First-principles data

rev-vdW-DF2 run on 1T-CrTe₂ finished: spin moment per Cr atom = 2.67 μB
HSE06+D3 run on orthorhombic CrB finished: spin moment per Cr atom = 1.16 μB
rev-vdW-DF2 run on Cr3Si (space group Pm-3n) finished: spin moment per Cr atom = 0.00 μB
PBE+D3 run on chromium boride (Cr₅B₃) (space group No. 140) finished: spin moment per Cr atom = 0.00 μB
BEEF-vdW run on Ca3Cr2Si3O12 (space group Ia-3d) finished: spin moment per Cr atom = 2.46 μB
BLYP run on C15 ZrCr2 (space group Fd-3m) finished: spin moment per Cr atom = 0.00 μB
revPBE run on AlB2-type CrB₂ finished: spin moment per Cr atom = 1.33 μB; vs experiment: ordered moment 0.5 μB (hexagonal C32 (AlB2-type), single crystal, for Cr, neutron scattering)
r²SCAN run on spinel HgCr₂Se₄ finished: spin moment per Cr atom = 2.94 μB; vs experiment: ordered moment 3 μB (for Cr, 2 K, saturation magnetization per Cr ion)
revPBE+D3 run on chromium carbide (Cr₂₃C₆) (space group No. 225) finished: spin moment per Cr atom = 0.00 μB
PBE+U run on Cr₂SiO₄ (space group No. 70) finished: spin moment per Cr atom = 3.04 μB
B3LYP run on chromium fluoride (CrF₂) (space group No. 14) finished: spin moment per Cr atom = 3.13 μB; vs experiment: ordered moment 3.6 μB (for Cr, give or take 0.2, at 1.9 K, by neutron diffraction, on a powder)
HSE run on A15 Cr₃Ga finished: spin moment per Cr atom = 3.47 μB
GGA-PBEsol run on hexagonal CrH (space group P63/mmc) finished: spin moment per Cr atom = 0.00 μB
revPBE+D3 run on barium chromium oxide (Ba₃Cr₂O₈) (space group No. 166) finished: spin moment per Cr atom = 0.72 μB
optB88-vdW run on spinel HgCr₂S₄ finished: spin moment per Cr atom = 2.72 μB; vs experiment: ordered moment 2.7 μB (for Cr, 1.5 K, neutron powder diffraction)
OFR2 run on spinel CdCr2S4 (space group Fd-3m) finished: spin moment per Cr atom = 2.69 μB; vs experiment: ordered moment 3 μB (normal cubic spinel, single crystal, for Cr, 2 K, SQUID magnetometry)